Ag1 Al1 Be3 O5 [R3m, rhombohedral], temperature: 300
functional: Boltzmann equation in the hybrid HSE06
HSE06-BTE ⟨κl⟩ at 300 K: 62.87 W/m·K
HSE06 anisotropy ratio (max/min) of the lattice thermal conductivity at 300 K: 5.9

AgAsS2 [Cc]
functional: MPB, on r²SCAN+rVV10 with the gap of HSE06
minimum center-to-center spacing of two waveguides at a wavelength of 1550 nm: 1020 nm

Ca3 Si7 Sr1 Zn1 [P-6m2, hexagonal]
functional: r2SCAN
net magnetization: 0.00 μ_B/atom

K3Bi3Ti4V2O18 [Pm]
functional: r2SCAN
shear modulus: 42 GPa
modulus of elasticity: 105 GPa

rock salt strontium polonide
functional: r²SCAN+rVV10
atomic volume: 39.5 A^3/atom
measured: volume 39.23 Å³/atom (diffraction)

Al1 Hf3 S6 [I4_1/amd, tetragonal]
functional: r²SCAN+rVV10, for the best-conducting or the mean polarisation
remark: above a zero of ε1 at 0.98 eV that is too damped to count
energy ħω_pl of the lowest plasma resonance (highest-conductivity or mean polarisation): 20.30 eV

Cr3 Cu6 Mo4 O24 Rh1 [R-3, rhombohedral]
functional: r2SCAN
net magnetization: 0.08 μ_B/atom

alpha-ruthenium tetraphosphide, (100)-oriented surface
functional: r2SCAN
remark: may be polar
surface energy γ: 1.37 J/m2

lithium niobite [P6_3/mmc, hexagonal], temperature: 300
functional: HSE06
highest principal lattice thermal conductivity at 300 K from the Peierls–Boltzmann equation with the HSE06 hybrid functional: 23.50 W/m·K
mean lattice contribution to the thermal conductivity at 300 K with all elements monoisotopic (Boltzmann equation, HSE06): 17.43 W/m·K
four-phonon scattering rate normalized to the total rate for heat-carrying phonons at 300 K (BTE at the HSE06 level): 19.8 %
thermal-conductivity-weighted median phonon mean free path at 300 K from HSE06 BTE calculations: 19.2 nm
a-axis lattice thermal conductivity at 300 K (BTE, HSE06): 23.50 W/m·K
lattice thermal conductivity along the b axis at 300 K from the Boltzmann transport equation with HSE06: 23.50 W/m·K

Li2BeGeS4 [Pc]
functional: HSE06
calculated direct gap Eg^dir: 4.04 eV
calculated Eg^SOC: 3.83 eV

Dy2 Li1 O6 Ta1 [P2_1/c, monoclinic]
functional: r²SCAN+rVV10
shear modulus: 65 GPa
modulus of elasticity: 167 GPa

B1 Nb1 Ru1 [Pmma, orthorhombic], (201)-oriented surface
functional: r2SCAN
surface energy γ: 2.99 J/m2

hafnium silicon telluride [P4/nmm, tetragonal]
functional: r²SCAN+D4
single-layer E_vac − E_VBM (E_vac − EF for a metal): 4.77 eV
vacuum level difference across the freestanding monolayer: 0.00 eV
calculated band gap increase from bulk to freestanding monolayer: 0.00 eV
net sheet magnetisation of a free-standing layer: 0 μB per nm²
E_exfol: 20.2 meV/Å²

BeGeN2 [Pna21], temperature: 300
functional: r2SCAN
lattice contribution to the c-axis thermal conductivity at 300 K from Boltzmann transport theory at the r2SCAN level: 68.51 W/m·K

Ca1 Pb4 Te5 [C2/m, monoclinic]
functional: r²SCAN+rVV10
atomic volume: 33.8 A^3/atom

In1 Pb2 Se4 Tl1 [C2/m, monoclinic]
functional: r2SCAN
atomic volume: 28.9 A^3/atom

Nb4CN2 [Cmmm]
functional: r2SCAN
mass density: 8.09 g/cc
formation energy with respect to competing phases: 63 meV per atom
cohesive energy of the solid: 7.09 eV atom⁻¹
density of states at the Fermi energy: 0.41 per eV per atom

TlGeTe2 [I4/mcm], (211) surface
functional: r²SCAN+rVV10
surface energy γ: 0.32 J/m2

Hf2 Pt1 Se2 [I4/mmm, tetragonal]
functional: r²SCAN+rVV10
mass density: 11.73 g/cc
cohesive energy of the solid: 6.12 eV atom⁻¹
density of states at the Fermi energy: 0.449 per eV per atom

ZnSiO3 [Pbca]
functional: HSE06
calculated direct gap Eg^dir: 5.54 eV

Ga6 Li1 Si1 [R-3m, rhombohedral]
functional: r²SCAN+rVV10
atomic volume: 19.7 A^3/atom

K2 P7 Tl1 [Cc, monoclinic]
functional: r²SCAN+rVV10
K0: 15 GPa

Cs1 O2 Y1 [R-3m, rhombohedral]
functional: r²SCAN+rVV10
mean refractive index change per unit pressure: 3.42 10⁻³ per GPa
max. stress optical coefficient (SOC): 3.91 per TPa
maximum M2 (longitudinal acoustic mode): 1.49 10⁻¹⁵ s³/kg
max. Brillouin FOM (n⁷p²/ρv): 69.0 10⁻⁹ m² s/kg

Ta6InSb [Pm-3], (321) surface
functional: PBEsol
surface energy γ: 2.35 J/m2